First-principles data

trigonal ordered Cd$_{0.5}$Zn$_{0.5}$Se in P3m1, [0001] axis strained uniaxially by +0.5%; PBEsol; calculated minimum vertical band gap 0.604 eV [experimental value: unstrained Cd0.5Zn0.5Se (alloy, F-43m): band gap = 2.1 eV (experimental value quoted from Adachi's 2009 compilation)]
rhombohedral Sc$_5$Al$_2$N$_7$ in R$\bar{3}$m; SCAN; calculated minimum vertical band gap 1.719 eV
trigonal Mg$_2$ZnO$_3$ in P$\bar{3}$m1, [0001] axis strained uniaxially by -0.8%; GW (G0W0 from PBE); calculated minimum vertical band gap 5.396 eV
KScZr2O6 in Amm2; r2SCAN; calculated minimum vertical band gap 4.228 eV
CsBa2AsCl2 in P-6m2; GW (G0W0 from PBE); calculated minimum vertical band gap 1.777 eV
trigonal ordered CuGa$_{0.5}$Al$_{0.5}$O$_2$ in P$\bar{3}$m1, +3.6% (10$\bar{1}$0) biaxial strain; GW (G0W0 from PBE); calculated minimum vertical band gap 3.014 eV
trigonal ordered Mg$_{0.5}$Zn$_{0.5}$S$_{0.5}$Se$_{0.5}$ in P3m1; rSCAN; calculated minimum vertical band gap 2.490 eV
trigonal ordered Ge$_{0.4}$Si$_{0.6}$C in P3m1; HSE06@PBE; calculated minimum vertical band gap 4.245 eV